First-principles data

PBE run on rutile-type zirconium dioxide in P42/mnm, neutral vacant zirconium site, 24 atoms/cell finished: average outward relaxation of the first-neighbor shell around the defect = 0.235 Å, largest displacement of a host atom = 0.553 Å
LDA run on Si3C in Imm2 finished: calculated VBM–CBM gap = 0.0 eV
optB88-vdW run on Pt3TeSe5 in Cm, neutral Se vacancy (site 4 of 5), 27-atom cell, from the pure elements (remark: doubtful: it includes the strain energy of another functional's geometry) finished: defect formation energy = 2.1 eV
PBEsol run on ilmenite NiTiO3 in R-3, (0001) surface, 18.1 Å film finished: workfunction = 6.7 eV
rSCAN run on Al2PSb in R3m, (11-20)-oriented surface, d_slab = 10.3 Å finished: calculated smallest direct gap = 1.049 eV
HSE06 run on TaVO5 in P21/m, (001) surface, 12.4 Å film finished: ionisation energy = 6.9 eV
PBE+D3(BJ) run on InGaSe2 in P-3m1 finished: lowest q = 0 optical phonon frequency ν_opt (minus sign if imaginary) = 17.79 cm⁻¹
r2SCAN run on Mo2S3Se in P3m1, substitutional chlorine impurity at the sulfur site (site 1 of 3), sublattice concentration 1/12 (remark: doubtful: it includes the strain energy of another functional's geometry) finished: substitution energy = 1.1 eV
PBE run on TaNbO5 in P21/m, (010)-oriented surface, d_slab = 7.7 Å finished: ionisation energy = 6.5 eV
LDA run on B2 ScRu, (110)-oriented surface, d_slab = 4.5 Å (remark: doubtful: it includes the strain energy of another functional's geometry) finished: surface energy σ = 2.2 J/m2
PBEsol run on Cr2SbTe in P-6m2, (11-20)-oriented surface, d_slab = 4.0 Å finished: workfunction = 4.6 eV
SevenNet-l3i5 (machine-learned potential) run on Ni2TlS2 in I4/mmm finished: average volume per atom = 19 Å^3/atom; vs expt.: volume 18.36 Å³/atom (diffraction)